Computed values

Compound  Symmetry  Case  Functional  Remark  V/N [Å³ per atom]  experimental value
Ca2PbSnO6  P4/mmm  -  SevenNet-l3i5 (machine-learned potential)  -  14.4  -
trigonal TaNbC  P3m1, #156  -  AM05  -  13.7  -
orthorhombic PbSrZr2O6  Pmm2, #25  -  PBE  -  14.8  -
monoclinic Ga4Al2P3Sb3  Pm, #6  -  PET-OMat-S (machine-learned potential)  -  25.3  -
tetragonal TiTaNbNi9  P4mm, #99  -  PBE  -  12.3  -
tetragonal CePd2Si2  I4/mmm, #139  -  SevenNet-0 (machine-learned potential)  -  17.8  -
cubic Ni (nickel)  Fm-3m, #225  -  r2SCAN  -  10.5  volume = 10.94 Å³/atom (293 K, diffraction)
PrTiO2S  P4/mmm  -  PBE  not the ground state  15.2  -
orthorhombic ScBa2TaO6  Pmm2, #25  -  MACE-MPA-0 (machine-learned potential)  -  14.5  -
trigonal YAlN2  P3m1, #156  -  PET-OMAD-S (machine-learned potential)  -  14.0  -
cubic Cs2AuCoF6  Fm-3m, #225  -  PBEsol  doubtful  15.9  -
hexagonal Lu (lutecium)  P63/mmc, #194  -  MS2  -  27.6  volume = 29.69 Å³/atom (diffraction)
hexagonal FeNbSe4  P-6m2, #187  -  rev-vdW-DF2  -  20.3  -
hexagonal PdPtSi  P-62m, #189  -  PBE  -  14.8  -
Mg3CTe  Pm-3m  +1.6% biaxial strain in the (001) plane  PET-OMat-S (machine-learned potential)  -  18.5  -
rhombohedral CdSiN2  R3m, #160  -  PBE+D3(BJ)  -  12.2  -
rhombohedral ordered Cd0.75Mg0.25Se  R-3m, #166  -  PBEsol  -  21.8  -
rhombohedral Ga5NP4  R3m, #160  -  MACE-MPA-0 (machine-learned potential)  -  19.0  -
wurtzite gallium monoarsenide  -  -  PBE  -  23.8  GaAs (F-43m): volume = 22.59 Å³/atom (diffraction)
rhombohedral GaP (gallium monophosphide)  R-3m, #166  biaxially strained by -2.4% in the (10-10) plane  PBE  -  20.2  unstrained GaP (F-43m): volume = 20.24 Å³/atom (diffraction)
hexagonal SnGe2  P-6m2, #187  -  PBE  -  27.9  -
orthorhombic Nb2ZrMoO8  Pmm2, #25  uniaxially strained by -1.5% along [010]  PBEsol  -  10.1  -
GaAl5N6  P31m  -2% biaxial strain in the (11-20) plane  PBE  -  10.5  -
CuAu-ordered GaAs0.5Sb0.5  P-4m2, #115  -  PBE  -  27.1  -